LaGdV₂O₆ in P4/mmm, tetragonal was studied in GGA-PBE (remark: not the ground state), where its lattice parameter a equals 3.875 Å, its c equals 7.731 Å, its crystal density equals 7.069 g/cc, its avg. NN distance rNN equals 2.090 Å, its min. O–1NN distance equals 1.910 Å and its longest O–neighbour distance in the first coordination sphere equals 1.955 Å.

ordered CdTe₀.₇₅Se₀.₂₅ in P4̄3m, cubic (+1.5% isotropic strain within the (111) plane) was studied in Stillinger-Weber (force field), where its lowest optical phonon frequency at Γ (imaginary shown as negative) equals 75.88 cm^-1.

When Ta (Im-3m) is measured, the band gap is 0 eV (a metal, no gap). hcp Ta was studied in optB88-vdW, where its calculated VBM–CBM gap equals 0.00 eV.

An isolated sheet of ordered TiSe₁.₅S₀.₅ (+4.5% in-plane biaxial strain) was studied in PW91, where its calculated VBM–CBM gap equals 0.63 eV.

Sr₂BiAsO₆ in I4/m, tetragonal (-1.5% isotropic strain within the (001) plane) was studied in GGA-PBE, where its calculated VBM–CBM gap equals 1.66 eV.

Within PET-OMat-S (machine-learned potential), Mn3Co3AsP2 in P-62m is found to have a B0 of 168 GPa.

Cu2CdO4 in I41/amd was studied in DFT-LDA (remark: doubtful), where its ΔHf equals -0.89 eV per atom.

Within GGA-PBE, Hf₇Fe₃B₂C₆ in P6/mmm, hexagonal is found to have a largest local magnetic moment (spin contribution) of 1.770 μB.